{"formula": "SrCuZn(PO4)2", "sg": "P-1", "xc": "DFT (r2SCAN)", "calculated energy band gap [eV]": 1.6}
{"formula": "PrAuSb2", "sg": "P4/nmm", "xc": "hybrid DFT (HSE06)", "remark": "4f levels left out", "calculated energy band gap [eV]": 0.0}
{"formula": "Ti3Al5", "sg": "P4/mmm", "xc": "DFT (r2SCAN)", "calculated energy band gap [eV]": 0.0}
{"formula": "LiGaSi2O6", "sg": "C2/c", "xc": "hybrid DFT (HSE06)", "calculated energy band gap [eV]": 6.5}
{"formula": "chalcopyrite MgSnP2", "xc": "HSE06+D3", "calculated energy band gap [eV]": 2.3}
{"formula": "K2SrSnSe4", "sg": "I-42m", "xc": "HSE06+D3", "calculated energy band gap [eV]": 2.9}
{"formula": "BeO", "sg": "F-43m", "xc": "hybrid DFT (HSE06)", "calculated energy band gap [eV]": 8.7, "experimental value": "BeO (wurtzite, P63mc): band gap = 10.5 eV (approximate value)"}
{"formula": "K2TiO3", "sg": "Pnma", "xc": "r2SCAN+rVV10", "calculated energy band gap [eV]": 4.0}
{"formula": "Ca3GeO", "sg": "Pnma", "xc": "HSE06 with spin-orbit coupling", "calculated energy band gap [eV]": 0.6, "experimental value": "Ca3GeO (Imma): band gap = 0.8 eV (powder, diffuse reflectance)"}
{"formula": "ordered AgGaTe0.5S1.5", "sg": "C2", "xc": "G0W0 with spin-orbit coupling", "calculated energy band gap [eV]": 2.0}
{"formula": "Ba8Ge7O20(CO4)", "sg": "P1", "xc": "hybrid DFT (HSE06)", "calculated energy band gap [eV]": 5.0}
{"formula": "LiInTe2", "sg": "I-42d", "xc": "HSE06+D3", "calculated energy band gap [eV]": 2.5, "experimental value": "band gap = 1.5 eV (tetragonal, direct)"}
{"formula": "Ba8Ca7La8Bi8ZnO48", "sg": "C2/m", "xc": "hybrid DFT (HSE06)", "calculated energy band gap [eV]": 3.6}
{"formula": "CaAl2Si2-type BaCd2As2", "xc": "an optimally tuned hybrid with spin-orbit coupling", "calculated energy band gap [eV]": 0.8, "experimental value": "band gap = 0.4 eV (CaAl2Si2-type trigonal, ceramic, four-probe electrical resistivity versus temperature)"}
{"formula": "Ni2MnGe", "sg": "I4/mmm", "xc": "DFT (r2SCAN)", "calculated energy band gap [eV]": 0.0}
{"formula": "CsY2CuS4", "sg": "Cmcm", "xc": "DFT (r2SCAN)", "calculated energy band gap [eV]": 1.3}
{"formula": "ordered Mg0.75Zn0.25Se", "sg": "P-43m", "xc": "hybrid DFT (HSE06)", "calculated energy band gap [eV]": 3.3}
{"formula": "Sr2BeP2", "sg": "Cmc21", "case": "start: HSE06", "xc": "GW (G0W0@HSE06)", "calculated energy band gap [eV]": 0.7}
{"formula": "Sr3Ga2O6", "sg": "P1", "xc": "hybrid DFT (HSE06)", "calculated energy band gap [eV]": 4.5}
{"formula": "MgSnF6", "sg": "Fm-3m", "xc": "r2SCAN0", "calculated energy band gap [eV]": 9.2}
{"formula": "NdBiAl2O6", "sg": "Imm2", "xc": "hybrid DFT (HSE06)", "remark": "4f levels left out", "calculated energy band gap [eV]": 4.3}
{"formula": "rock-salt SnTe", "sg": "Fm-3m", "xc": "hybrid DFT (HSE06)", "calculated energy band gap [eV]": 0.2, "experimental value": "band gap = 0.18 eV (NaCl type, 300 K)"}
{"formula": "KDyTiO4", "sg": "Pbcm", "xc": "hybrid DFT (HSE06)", "remark": "4f levels left out", "calculated energy band gap [eV]": 4.0}
{"formula": "Pb3(SeO3)2I2", "sg": "C2/c", "case": "start: r²SCAN", "xc": "GW (G0W0@r2SCAN)", "calculated energy band gap [eV]": 4.4}
{"formula": "MgZn2Se3", "sg": "Cc", "xc": "G0W0 with spin-orbit coupling", "calculated energy band gap [eV]": 3.2}
{"formula": "La12Ag3CuGe4S28", "sg": "P3", "xc": "r2SCANh", "calculated energy band gap [eV]": 2.8}
{"formula": "Sc2Pt3Si5", "sg": "Ibam", "xc": "DFT (r2SCAN)", "calculated energy band gap [eV]": 0.0}
{"formula": "Ag2CdSnTe2Se2", "sg": "C2", "xc": "r2SCAN+rVV10", "calculated energy band gap [eV]": 0.3}
{"formula": "Gd2HfS5", "sg": "Pnma", "xc": "DFT (r2SCAN)", "calculated energy band gap [eV]": 1.5}
{"formula": "CuMg2AlSe4", "sg": "I-4", "xc": "hybrid DFT (HSE06)", "calculated energy band gap [eV]": 2.7}
{"formula": "La3Si2O7Cl3", "sg": "P21", "xc": "DD-r2SCANH with spin-orbit coupling", "calculated energy band gap [eV]": 7.8}
{"formula": "Ni5ZrO4(BO3)2", "sg": "Pmc21", "xc": "hybrid DFT (HSE06)", "calculated energy band gap [eV]": 2.8}